We ran PBEsol on Ga₃AlAs₃Sb in #8 and found that its volume per atom is 24.4 Å³ per atom. When a neutral Ta-on-Nb antisite defect in Ta₂NbC₃ in #164 (24-atom cell, from the pure elements) is calculated with PET-OMat-S (machine-learned potential), the defect formation energy is -0.21 eV. When the (010) Al₂O₃ surface in #60 (9.6 Å film) is calculated with PBE+D3(BJ) (remark: doubtful: it includes the strain energy of another functional's geometry), the surface energy σ is 2.42 J m⁻². As measured, Al2O3 (phase not stated) has a mean surface energy of 0.905 J/m² (polycrystal). We ran PET-OMat-S+D3(BJ) (machine-learned potential) on the (112̄0) InGaSbAs surface in #160 (10.8 Å film) and found that its surface energy σ is 0.66 J m⁻². We ran PBE+D3(BJ) on a 2D slab of β-GaSe in #194 (2 layers) and found that its computed minimum direct band gap is 1.570 eV. As measured, bulk GaSe (P63/mmc) has a smallest direct gap of 1.97 eV (powder, diffuse reflectance). When SnSi6C7 in R3m is calculated with LDA (remark: doubtful: it includes the strain energy of another functional's geometry), the enthalpy of formation is -0.01 eV atom⁻¹. When Ta substituting for Ti in ScTiCo4 in F-43m (1 in 4) is calculated with PBE, the density of states N(E) averaged over approximately E_F ± 0.4 eV is 1.316 states/eV per atom, the degree of spin polarisation around E_F is -31.90 %, the net spin magnetisation per cell is 9.961 μB and the largest local magnetic moment (spin contribution) is 0.832 μB. We ran PBE on Bi at the Pt position (next to 6 Se) in Pt₃S₂Se₄ in #164 (1 in 12) (remark: doubtful: it includes the strain energy of another functional's geometry) and found that its substitutional energy is 1.07 eV. We ran PBE+D3(BJ) on a 2D slab of Bi₄Se₅Te in #12 (2 layers) and found that its mean nearest-neighbour distance is 2.917 angstrom, its thickness t measured between outermost atomic centres is 16.92 angstrom and its average interlayer spacing is 9.630 angstrom. We ran PBEsol on N at the C position (site 3 of 4) in SnSi₃C₄ in #156 (6.25% N) (remark: doubtful) and found that its net spin magnetisation per cell is 0.117 μB and its largest local magnetic moment (spin contribution) is 0.006 μB. When BaSrHfTiO6 in I-4 is calculated with PBE, the CBM effective mass is 0.70 m_e. When LiSrIn3P4 in P-43m is calculated with PBEsol, the lattice parameter a is 6.149 angstrom.